As measured, HfTiO4 (orthorhombic alpha-PbO2 type, disordered, Pbcn) has a formation enthalpy of -2034 kJ/mol, or -3.513 eV/atom (powder, 298 K, oxide-melt solution calorimetry with tabulated oxide enthalpies).
Q: What does PBEsol give for HfTiO4 (hafnium titanate) (P-421m, No. 113)?
A: The formation enthalpy is -3.37 eV/atom.

Q: What does PET-OMat-S (machine-learned potential) give for cubic Pt3Al (+3% [110] uniaxial strain, lateral dimensions fixed)?
A: The elastic strain energy is 12.33 meV/atom and the uniaxial stress (tension positive) is 8.075 GPa.

Task: estimate the PBE result for HfZrMo2N4 (Pmm2, No. 25) (+2% biaxial strain parallel to (001)).
Answer: near-Fermi-level density of states (DOS, window half-width ≈ 0.2 eV) 0.312 states/eV per atom

Task: estimate the PBE result for NaInO2 (R-3m).
Answer: effective mass of electrons 0.27 m_0

Task: estimate the PET-OMAD-S (machine-learned potential) result for NbP (niobium monophosphide) (I41md, No. 109) (+1.6% biaxial strain parallel to (001)).
Answer: average volume per atom 15.8 Å^3/atom

Task: estimate the PET-OMat-S (machine-learned potential) result for Ga3Al3N4As2 (Pmm2, No. 25).
Answer: lowest optical phonon frequency at Γ (imaginary shown as negative) 67.63 cm^-1

Measurements on Bi2S3 (Pnma) find a formation enthalpy of -143.1 kJ/mol, or -0.2966 eV/atom (298 K, tabulated standard enthalpy of formation).
Task: estimate the PBE+D3(BJ) result for Bi2S3 (bismuth trisulfide) (R-3m, No. 166).
Answer: formation enthalpy -0.47 eV/atom

Measurements on NaCr2O4 (Pnma) find a = 9.016, b = 2.913, c = 10.414 Å (300 K, time-of-flight neutron powder diffraction, on the paper's own axes).
Q: What does PBE+U give for NaCr2O4 (Pnma, No. 62)?
A: The cell length a is 8.998 Å, the unit-cell edge length b is 2.985 Å and the unit-cell parameter c is 10.78 Å.